PBE run on cubic perovskite SnSrO3 finished: volume = 14 Å³/atom [experimental value: SnSrO3 (Pnma): volume = 13.13 Å³/atom (diffraction)]
MACE-MPA-0 (machine-learned potential) run on PdFe2Mn (space group P-6m2, No. 187) finished: bulk modulus = 129 GPa
PBEsol run on LaYSiGeO7 (space group P1, No. 1) finished: electron effective mass = 0.50 m_e
SevenNet-l3i5 (machine-learned potential) run on Al2LaYO6 (space group P21/c, No. 14) finished: bulk modulus = 104 GPa
revPBE run on Ir6WNb (space group P-6m2, No. 187) finished: density of states within about 0.2 eV of the Fermi level = 0.448 states/eV per atom
PBE run on PtNiSi2 (space group Pmc21), -2.25% biaxial strain in the (001) plane finished: lattice constant a = 3.397 Å, lattice constant b = 5.729 Å, lattice constant c = 5.527 Å, density = 9.570 g/cm³, mean distance to the nearest neighbour = 2.316 Å, shortest distance from Si to its first shell of neighbours = 2.286 Å
r²SCAN run on Sn2Pd2Eu (space group P4/nmm, No. 129) finished: magnetic moment = 1.4 μB/atom
MACE-MPA-0 (machine-learned potential) run on rutile-type VF2, +0.5% biaxial strain in the (001) plane finished: energy relative to the unstrained cell = 0.215 meV/atom, mean in-plane stress, positive in tension = 0.513 GPa